{"formula": "orthorhombic ScHf₂Zr", "sg": "No. 25", "xc": "PET-OMat-S (machine-learned potential)", "shear modulus (Hill average) [GPa]": 53.56, "Young's modulus (Hill average) [GPa]": 133.7, "Poisson's ratio (Hill average)": 0.248, "longitudinal speed of sound in a polycrystal [km/s]": 4.228, "transverse speed of sound in a polycrystal [km/s]": 2.448, "elastic Debye temperature [K]": 284.9}
{"formula": "cubic RuSi", "sg": "No. 198", "case": "same cell size and shape as CoSi", "xc": "PBEsol", "shear modulus (Hill average) [GPa]": 208.8, "Young's modulus (Hill average) [GPa]": 558.3, "elastic constant C11 [GPa]": 839.7, "elastic constant C12 [GPa]": 437.0, "elastic constant C44 [GPa]": 213.9}
{"formula": "trigonal GeBi₂In₂Te₇", "sg": "No. 164", "xc": "rVV10", "shear modulus (Hill average) [GPa]": 13.83, "Young's modulus (Hill average) [GPa]": 36.57, "elastic constant C11 [GPa]": 62.01, "elastic constant C12 [GPa]": 26.59, "elastic constant C13 [GPa]": 23.76, "elastic constant C33 [GPa]": 42.49}
{"formula": "wurtzite AlAs", "sg": "No. 186", "xc": "LDA", "shear modulus (Hill average) [GPa]": 39.39, "Young's modulus (Hill average) [GPa]": 100.6, "energy relative to the zinc blende structure [meV/atom]": 5.08, "lab value": "AlAs (F-43m): shear modulus 42.4 GPa, Young's modulus 116 GPa"}
{"formula": "orthorhombic Al₄PAs₂Sb", "sg": "No. 25", "xc": "PET-OMAD-S (machine-learned potential)", "shear modulus (Hill average) [GPa]": 34.53, "Young's modulus (Hill average) [GPa]": 88.10, "Poisson's ratio (Hill average)": 0.276, "Vickers hardness (empirical estimate) [GPa]": 5.213, "longitudinal speed of sound in a polycrystal [km/s]": 5.558, "transverse speed of sound in a polycrystal [km/s]": 3.092}
{"formula": "ZrO2", "sg": "Pbca", "xc": "MACE-MPA-0 (machine-learned potential)", "shear modulus (Hill average) [GPa]": 61.19, "Young's modulus (Hill average) [GPa]": 162.9, "Poisson's ratio (Hill average)": 0.331, "longitudinal speed of sound in a polycrystal [km/s]": 7.035, "transverse speed of sound in a polycrystal [km/s]": 3.533, "elastic Debye temperature [K]": 490.5, "lab value": "ZrO2 (baddeleyite, P21/c): shear modulus 97 GPa; ZrO2 (phase not stated): Young's modulus 205 GPa (298 K, typical structural ceramic), Poisson's ratio 0.31 (ceramic, sintered), longitudinal speed of sound 7020 m/s (ceramic, sample density 5.70 g/cm3), transverse speed of sound 3660 m/s (ceramic, sample density 5.70 g/cm3)"}
{"formula": "trigonal ordered AlAs₀.₅Sb₀.₅", "sg": "No. 156", "xc": "PBE", "shear modulus (Hill average) [GPa]": 32.34, "Young's modulus (Hill average) [GPa]": 81.47, "elastic constant C11 [GPa]": 103.0, "elastic constant C12 [GPa]": 36.72, "elastic constant C13 [GPa]": 26.82}
{"formula": "diamond cubic Si", "xc": "r2SCAN", "shear modulus (Hill average) [GPa]": 68.89, "Young's modulus (Hill average) [GPa]": 167.4, "elastic constant C11 [GPa]": 168.7, "elastic constant C12 [GPa]": 62.46, "elastic constant C44 [GPa]": 81.96, "lab value": "shear modulus 66.6 GPa (isotropic aggregate from single-crystal data), Young's modulus 160 GPa (diamond), C11 165.7 GPa (cubic, single crystal), C12 63.93 GPa (diamond, 293 K), C44 79 GPa (298 K)"}
{"formula": "monoclinic Hf₂TiNiSi₈", "sg": "No. 6", "xc": "PET-OMat-S (machine-learned potential)", "shear modulus (Hill average) [GPa]": 59.43, "Young's modulus (Hill average) [GPa]": 151.2}
{"formula": "orthorhombic ZnInAlO₄", "sg": "No. 74", "xc": "MACE-MPA-0 (machine-learned potential)", "shear modulus (Hill average) [GPa]": 73.80, "Young's modulus (Hill average) [GPa]": 191.8}
{"formula": "monoclinic Ag₉In₂Sn", "sg": "No. 10", "xc": "MACE-MPA-0 (machine-learned potential)", "shear modulus (Hill average) [GPa]": 17.78, "Young's modulus (Hill average) [GPa]": 49.09, "Poisson's ratio (Hill average)": 0.381, "longitudinal speed of sound in a polycrystal [km/s]": 3.113, "transverse speed of sound in a polycrystal [km/s]": 1.367, "elastic Debye temperature [K]": 171.6}
{"formula": "trigonal Hg₆SSe₅", "sg": "No. 156", "xc": "PET-MAD-S 1.6 (machine-learned potential)", "shear modulus (Hill average) [GPa]": 14.39, "Young's modulus (Hill average) [GPa]": 39.22, "elastic constant C11 [GPa]": 67.01, "elastic constant C12 [GPa]": 40.55, "elastic constant C13 [GPa]": 33.33, "elastic constant C33 [GPa]": 80.69}
{"formula": "hexagonal CeIrAs", "sg": "No. 194", "xc": "PBEsol", "shear modulus (Hill average) [GPa]": 24.03, "Young's modulus (Hill average) [GPa]": 68.19, "elastic constant C11 [GPa]": 230.4, "elastic constant C12 [GPa]": 214.3, "elastic constant C13 [GPa]": 82.80, "elastic constant C33 [GPa]": 149.8}
{"formula": "trigonal Ba₃CdV₂O₉", "sg": "No. 164", "xc": "SevenNet-0 (machine-learned potential)", "shear modulus (Hill average) [GPa]": 45.69, "Young's modulus (Hill average) [GPa]": 121.0, "elastic constant C11 [GPa]": 189.0, "elastic constant C12 [GPa]": 90.79, "elastic constant C13 [GPa]": 77.50, "elastic constant C33 [GPa]": 164.7}
{"formula": "cubic NbOs₂", "sg": "No. 227", "xc": "PET-OMat-S (machine-learned potential)", "shear modulus (Hill average) [GPa]": 93.20, "Young's modulus (Hill average) [GPa]": 253.4, "elastic constant C11 [GPa]": 384.7, "elastic constant C12 [GPa]": 258.5, "elastic constant C44 [GPa]": 121.0, "Poisson's ratio (Hill average)": 0.359}
{"formula": "trigonal InGaAlP₃", "sg": "No. 156", "xc": "r2SCAN", "shear modulus (Hill average) [GPa]": 45.21, "Young's modulus (Hill average) [GPa]": 114.5, "elastic constant C11 [GPa]": 149.5, "elastic constant C12 [GPa]": 50.97, "elastic constant C13 [GPa]": 42.39}
{"formula": "cubic PbSe", "sg": "No. 225", "case": "same cell size and shape as PbS", "xc": "PBEsol", "shear modulus (Hill average) [GPa]": 36.12, "Young's modulus (Hill average) [GPa]": 94.48, "elastic constant C11 [GPa]": 212.7, "elastic constant C12 [GPa]": 16.67, "elastic constant C44 [GPa]": 15.68, "Poisson's ratio (Hill average)": 0.308, "lab value": "unstrained PbSe (Fm-3m): Young's modulus 64.8 GPa, C11 123.7 GPa (300 K), C44 15.91 GPa (298 K); unstrained PbSe (rock salt, Fm-3m): shear modulus 25.3 GPa (ultrasonic sound velocity), C12 19.3 GPa (298 K), Poisson's ratio 0.29 (ultrasonic sound velocity)"}
{"formula": "NaCl-type SnS", "xc": "LDA", "shear modulus (Hill average) [GPa]": 37.35, "Young's modulus (Hill average) [GPa]": 93.78, "energy relative to the Pnma structure [meV/atom]": 36.97, "Poisson's ratio (Hill average)": 0.255, "longitudinal speed of sound in a polycrystal [km/s]": 4.581, "transverse speed of sound in a polycrystal [km/s]": 2.626, "lab value": "SnS (Pnma): shear modulus 14.5 GPa (ultrasonic pulse echo), Young's modulus 39.6 GPa (ultrasonic pulse echo), Poisson's ratio 0.37 (ultrasonic pulse echo), longitudinal speed of sound 3715 m/s, or 3.715 km/s (ultrasonic pulse echo), transverse speed of sound 1701 m/s (ultrasonic pulse echo)"}
{"formula": "InAl5P6", "sg": "P3m1", "xc": "GFN1-xTB (tight binding)", "shear modulus (Hill average) [GPa]": 31.44, "Young's modulus (Hill average) [GPa]": 81.99, "elastic constant C11 [GPa]": 114.7, "elastic constant C12 [GPa]": 51.78, "elastic constant C13 [GPa]": 40.59, "elastic constant C33 [GPa]": 131.8}
{"formula": "trigonal InGa₂As₃", "sg": "No. 156", "xc": "r2SCAN", "shear modulus (Hill average) [GPa]": 38.16, "Young's modulus (Hill average) [GPa]": 95.77, "elastic constant C11 [GPa]": 118.6, "elastic constant C12 [GPa]": 39.69, "elastic constant C13 [GPa]": 32.99}
{"formula": "TiPtS2Se2", "sg": "P2/m", "xc": "rev-vdW-DF2", "shear modulus (Hill average) [GPa]": 21.68, "Young's modulus (Hill average) [GPa]": 54.74}
{"formula": "monoclinic ordered Sn₀.₅Si₀.₅O₂", "sg": "No. 3", "xc": "MACE-MPA-0 (machine-learned potential)", "shear modulus (Hill average) [GPa]": 19.11, "Young's modulus (Hill average) [GPa]": 48.45}
{"formula": "cubic Mo₂MnSi", "sg": "No. 225", "xc": "MACE-MPA-0 (machine-learned potential)", "remark": "not the ground state", "shear modulus (Hill average) [GPa]": 43.58, "Young's modulus (Hill average) [GPa]": 122.5, "elastic constant C11 [GPa]": 242.1, "elastic constant C12 [GPa]": 201.4, "elastic constant C44 [GPa]": 72.05, "Poisson's ratio (Hill average)": 0.405}
{"formula": "orthorhombic TlCuO", "sg": "No. 47", "xc": "MACE-MPA-0 (machine-learned potential)", "shear modulus (Hill average) [GPa]": 11.40, "Young's modulus (Hill average) [GPa]": 31.55, "highest zone-centre vibration of the computed cell [cm⁻¹]": 725.4, "Poisson's ratio (Hill average)": 0.384}